DFT results

CdLaZnIn2 (I4mm) by WC -> cell volume per atom 23.5 Å3/atom
Ba2AgCu (No. 160) by DFT-r2SCAN -> cell volume per atom 39.0 Å3/atom
Heusler TiCo2Sn by DFT-r2SCAN -> cell volume per atom 13.9 Å3/atom [lab value: volume 13.91 Å³/atom (diffraction)]
Bi2Sb2SSeTe4 (No. 8), [001] axis strained uniaxially by -2% by r2SCAN+D3(BJ) -> cell volume per atom 31.0 Å3/atom
In2Al2N3Sb (No. 25) by DFT-PBEsol -> cell volume per atom 17.4 Å3/atom
LaYSc2Au4In4 (No. 12) by DFT-r2SCAN -> cell volume per atom 22.7 Å3/atom
Sr4Te3 (R-3m), at 0.5 GPa by r2SCAN+rVV10 -> cell volume per atom 40.1 Å3/atom
Y2Hf3TiIr4 (C222) by DFT-PBEsol -> cell volume per atom 20.6 Å3/atom
BiCuO4 (No. 65), +0.5% biaxial strain parallel to (001) by HISS (remark: doubtful: it relaxed to a cell whose proportions differ from the given one's by over 8%) -> cell volume per atom 11.2 Å3/atom
SrYZn2Ga2 (No. 164) by SevenNet-l3i5 (machine-learned potential) -> cell volume per atom 22.8 Å3/atom
HfSnPt3Se10 (No. 156), pressure: 1.5 GPa by rVV10 -> cell volume per atom 22.9 Å3/atom
Ti6LiZn2Sn3 (No. 12) by DFT-PBEsol -> cell volume per atom 16.7 Å3/atom
HfTiSe2Te2 (No. 10), [010] axis strained uniaxially by +2% by r2SCAN+D3(BJ) -> cell volume per atom 26.7 Å3/atom
zirconium(IV) telluride (No. 166) by rVV10 -> cell volume per atom 32.4 Å3/atom
Bi2S2Te (No. 12), [100] axis strained uniaxially by +0.75% by r2SCAN+D3(BJ) -> cell volume per atom 28.9 Å3/atom
InGa4AlAs6 (No. 156) by PET-MAD-S 1.6 (machine-learned potential) -> cell volume per atom 23.8 Å3/atom